Q: What does SevenNet-l3i5 (machine-learned potential) give for L12 FeNi$_3$?
A: The volume is 11.1 Å³ per atom.
In the lab, FeNi3 (Pm-3m) shows a volume of 11.14 Å³/atom (diffraction).

Task: estimate the DFT-PBE result for LiTaO3 (C2/c).
Answer: volume 12.3 Å³ per atom
In experiments on LiTaO3 (R3c), the volume is 10.56 Å³/atom (diffraction).

Task: estimate the MACE-MPA-0+D3(BJ) (machine-learned potential) result for zinc-blende CdTe (F-43m) (+0.5% uniaxial strain along [111]).
Answer: volume 35.2 Å³ per atom
Measurements on unstrained CdTe (F-43m) find a volume of 34.01 Å³/atom (diffraction).

Task: estimate the DFT-PBE result for monoclinic AlGaInN$_3$ (Cc).
Answer: volume 12.6 Å³ per atom

Q: What does AM05 give for monoclinic CuNiCo (C2) ((010) in-plane biaxial strain of -3%)?
A: The volume is 10.2 Å³ per atom.

Q: What does DFT-PBEsol give for trigonal ordered Mg$_{0.125}$Zn$_{0.875}$O (P3m1)?
A: The volume is 11.8 Å³ per atom.

Q: What does optB88-vdW give for MgGe2SnO5 (P3m1)?
A: The volume is 15.0 Å³ per atom.

Task: estimate the MEAM (force field) result for monoclinic Fe$_3$Mn (C2/m) (remark: doubtful).
Answer: volume 11.9 Å³ per atom

Task: estimate the DFT (LDA) result for tetragonal ordered Mg$_{0.5}$Zn$_{0.5}$O (P4/mmm) ((001) in-plane biaxial strain of +1.5%).
Answer: volume 9.6 Å³ per atom

Task: estimate the DFT-PBEsol result for monoclinic ZrSn$_2$GeS$_4$Se$_4$ (C2).
Answer: volume 28.2 Å³ per atom

Task: estimate the PET-OMat-S (machine-learned potential) result for cubic PbCsF$_3$ (Pm$\bar{3}$m).
Answer: volume 23.5 Å³ per atom
In the lab, PbCsF3 (Pm-3m) shows a volume of 22.12 Å³/atom (diffraction).

Q: What does PBE+D3(BJ) give for 1T-TaSe$_2$ ((0001) in-plane biaxial strain of -1.5%)?
A: The volume is 20.5 Å³ per atom.
When unstrained TaSe2 (P63/mmc) is measured, the volume is 21.58 Å³/atom (diffraction).

Task: estimate the bond-order (force field) result for tetragonal ordered Cd$_{0.2}$Zn$_{0.8}$Te (I$\bar{4}$m2) ((001) in-plane biaxial strain of +1%).
Answer: volume 28.8 Å³ per atom

Task: estimate the SevenNet-l3i5 (machine-learned potential) result for orthorhombic Pb$_4$Au (Ccce) (starting from the Ccca structure).
Answer: volume 29.6 Å³ per atom

Task: estimate the EAM (force field) result for cubic Ta (Im$\bar{3}$m) (at 4.5 GPa).
Answer: volume 17.5 Å³ per atom
Experimentally, Ta (Im-3m) at ambient pressure has a volume of 18.01 Å³/atom (diffraction).

Task: estimate the DFT-PBEsol result for tetragonal ordered Ti$_{0.5}$Zr$_{0.5}$C (P4/nmm).
Answer: volume 11.4 Å³ per atom

Task: estimate the DFT-PBEsol result for SrIn2Ag (P4/mmm) (+1.5% uniaxial strain along [100]).
Answer: volume 24.8 Å³ per atom

Q: What does PBE+D3 give for rhombohedral Si$_2$CGe (R3m)?
A: The volume is 16.0 Å³ per atom.

Q: What does DFT-PBEsol give for orthorhombic Al$_2$CuAgNi$_2$ (Amm2)?
A: The volume is 14.9 Å³ per atom.

Task: estimate the SevenNet-l3i5 (machine-learned potential) result for Cr2MnSb3 (P-3m1).
Answer: volume 20.3 Å³ per atom

Task: estimate the LAK result for wurtzite InSb (P6$_3$mc).
Answer: volume 37.7 Å³ per atom
Measurements on InSb (F-43m) find a volume of 34.12 Å³/atom (diffraction).

Q: What does PET-OMAD-S+D3(BJ) (machine-learned potential) give for orthorhombic ZrAlLuO$_5$ (Amm2) (at 6 GPa)?
A: The volume is 12.3 Å³ per atom.

Q: What does MACE-MPA-0 (machine-learned potential) give for tetragonal Al$_3$Ru$_2$ (I4/mmm)?
A: The volume is 13.8 Å³ per atom.

Task: estimate the DFT (LDA) result for La2FeMnO6 (Fm-3m).
Answer: volume 10.7 Å³ per atom

Q: What does DFT-PBEsol give for orthorhombic ordered CoP$_{0.5}$As$_{0.5}$ (Pmc2$_1$)?
A: The volume is 12.1 Å³ per atom.

Task: estimate the CHGNet 0.3.0 (machine-learned potential) result for cubic MoOS (F$\bar{4}$3m).
Answer: volume 14.4 Å³ per atom

Q: What does DFT-PBEsol give for trigonal ordered LiCl$_{0.5}$Br$_{0.5}$ (P3m1) ((0001) in-plane biaxial strain of +1%)?
A: The volume is 22.5 Å³ per atom.

Q: What does DFT-PBEsol give for orthorhombic NbTaO$_5$ (Pmc2$_1$) (under uniaxial strain of -3% in the [100] direction)?
A: The volume is 12.1 Å³ per atom.

Task: estimate the CHGNet 0.3.0 (machine-learned potential) result for tetragonal ZrCuBaO$_4$ (I4mm) (at 8 GPa).
Answer: volume 13.2 Å³ per atom

Q: What does DFT-PBE give for rhombohedral PdCaF$_6$ (R$\bar{3}$) (remark: doubtful)?
A: The volume is 15.8 Å³ per atom.
Measurements on PdCaF6 (R-3) find a volume of 14.18 Å³/atom (diffraction).

Task: estimate the PET-OMat-S (machine-learned potential) result for monoclinic TiFeVO$_5$ (Cm).
Answer: volume 11.9 Å³ per atom

Q: What does MACE-MPA-0 (machine-learned potential) give for orthorhombic ordered MnP$_{0.5}$As$_{0.5}$ (Pmn2$_1$) ((001) in-plane biaxial strain of +1.5%)?
A: The volume is 13.2 Å³ per atom.